Computed values

Within r²SCAN+U, triclinic FeO3Ti [#2] is found to have an atomic volume of 10.6 A^3/atom. Measurements on FeO3Ti (R-3) find a volume of 10.53 Å³/atom (diffraction).